DFT results

At the r2SCAN level, Cd5Zn2S7 (Cm) shows an a of 13.40 Å, a cell length b of 4.032 Å and a c-axis lattice parameter of 12.28 Å.

In experiments on Gd2OS2 (P21/c), a = 8.336, b = 6.987, c = 6.923 Å (single crystal, 293 K, single-crystal X-ray diffraction, on the paper's own axes). According to PBEsol, Gd2OS2 (P21/c) has an a of 8.239 Å, a cell length b of 6.933 Å, a c-axis lattice parameter of 6.845 Å, a density ρ of 6.794 g/cm^3, an average nearest-neighbor distance ⟨dNN⟩ of 2.463 Å and a β (conventional cell) of 99.33 °.

As measured, TmBi2O4Cl (P4/mmm) has a = 3.833, c = 8.868 Å (diffraction). At the PBEsol level, TmBi2O4Cl (P4/mmm) shows an a of 3.824 Å and a c-axis lattice parameter of 8.841 Å.

At the r2SCAN level, Cr4Ga (I4/m) shows an a of 6.390 Å, a c-axis lattice parameter of 2.888 Å, a density ρ of 7.820 g/cm^3, an average nearest-neighbor distance ⟨dNN⟩ of 2.449 Å and a minimum interatomic distance of 2.420 Å.

At the r2SCAN level, Cs2LiBiCl6 (Fm-3m) shows an a of 10.59 Å.

According to r2SCAN, Ga replacing Zn (Ga_Zn) in Cu2ZnSnS4 (CZTS) (Pmn21) (1/4 substitution) has an a of 7.679 Å, a cell length b of 6.613 Å, a c-axis lattice parameter of 6.306 Å, a ⟨d⟩ from the doped site to its 4 NNs of 2.303 Å and a volumetric strain based on volume per atom of 0.940 %.

According to r2SCAN, Cu replacing Ru (Cu_Ru) in Ru3Rh (P63/mmc) (1/18 substitution) has an a of 5.396 Å, a c-axis lattice parameter of 4.276 Å, a ⟨d⟩ from the doped site to its 12 NNs of 2.676 Å and a volumetric strain based on volume per atom of -0.381 %.

According to r2SCAN, Sb substituting for Sn in TiSnS4 (P2221) (1 in 4) has an a of 5.565 Å, a cell length b of 10.15 Å, a c-axis lattice parameter of 5.693 Å, a ⟨d⟩ from the doped site to its 4 NNs of 2.484 Å and a volumetric strain based on volume per atom of -0.608 %.